{"compound": "P2 Sc1 Ti1 V2", "space_group": "I4mm", "method": "r²SCAN", "volume [Å³ per atom]": 14.4}
{"compound": "Bi1 Cd1 I6 Rb1", "space_group": "P312", "system": "under 6 GPa pressure", "method": "SCAN+rVV10", "volume [Å³ per atom]": 36.5}
{"compound": "InGa3N4", "space_group": "P-43m", "method": "GGA-PBEsol", "volume [Å³ per atom]": 12.3}
{"compound": "Mn1 Ni1 Sr1 Zn1", "space_group": "R3m", "method": "MACE-MPA-0 (machine-learned potential)", "volume [Å³ per atom]": 21.8}
{"compound": "Ag1 Ca2 Co3", "space_group": "R3̄m", "method": "MACE-MPA-0 (machine-learned potential)", "volume [Å³ per atom]": 17.3}
{"compound": "Ta4W2Ru3", "space_group": "P-3m1", "method": "r²SCAN", "volume [Å³ per atom]": 16.0}
{"compound": "Ta5 V1", "space_group": "P4/mmm", "method": "HSE", "volume [Å³ per atom]": 17.4}
{"compound": "Ag1 Al2 Co4 Cu1", "space_group": "Cmmm", "system": "+1.5% (001) biaxial strain", "method": "PET-OMat-S (machine-learned potential)", "volume [Å³ per atom]": 12.6}
{"compound": "As1 Nb1 P1 Ta1", "space_group": "Pmm2", "system": "-2% (001) biaxial strain", "method": "r²SCAN", "volume [Å³ per atom]": 16.3}
{"compound": "B2 Ba1 O6 Pb1", "space_group": "R3̄", "method": "r2SCAN+rVV10", "volume [Å³ per atom]": 13.6}
{"compound": "Al5 Ni4 Ti1", "space_group": "P4/mmm", "method": "HSE", "volume [Å³ per atom]": 12.6}
{"compound": "Br4 Fr2 I1 Sb1", "space_group": "I4mm", "method": "r²SCAN", "volume [Å³ per atom]": 45.3}
{"compound": "AgZnAlS3", "space_group": "Cm", "method": "r²SCAN", "volume [Å³ per atom]": 20.7}
{"compound": "perovskite SrFeO₃", "system": "+3% uniaxial strain parallel to [001]", "method": "TM", "volume [Å³ per atom]": 11.3}
{"compound": "Ga3BNAs3", "space_group": "Cm", "method": "r2SCAN+SOC", "volume [Å³ per atom]": 17.6}
{"compound": "Co4 Mo1 Zr1", "space_group": "F4̄3m", "method": "HSE", "volume [Å³ per atom]": 12.4}
{"compound": "Al1 N2 Ta2 V1", "space_group": "P4/nmm", "method": "OFR2", "volume [Å³ per atom]": 11.8}
{"compound": "Ge1 S1 Se1 Sn1", "space_group": "Pmmn", "system": "under 1 GPa pressure", "method": "optB88-vdW", "volume [Å³ per atom]": 24.7}
{"compound": "Hf1 O2", "space_group": "P4₂/nmc", "experiment": "Hf1 O2 (P21/c): volume = 11.53 Å³/atom (diffraction)", "method": "r2SCAN+rVV10", "volume [Å³ per atom]": 11.0}
{"compound": "La1 Li1 Te2", "space_group": "P3̄m1", "method": "AM05", "volume [Å³ per atom]": 31.0}
{"compound": "HfMo2VC4", "space_group": "P4/mmm", "method": "r2SCAN+SOC", "volume [Å³ per atom]": 10.5}
{"compound": "K3Cu3P2", "space_group": "R-3m", "experiment": "volume = 23.53 Å³/atom (diffraction)", "method": "PBEsol+D3(BJ)", "volume [Å³ per atom]": 20.9}
{"compound": "Mo1 Ta1 V6", "space_group": "P4/mmm", "method": "r²SCAN", "volume [Å³ per atom]": 14.2}
{"compound": "Ag1 Lu1 Se3 Sr1", "space_group": "Cmcm", "method": "r2SCAN+D3(BJ)", "volume [Å³ per atom]": 24.5}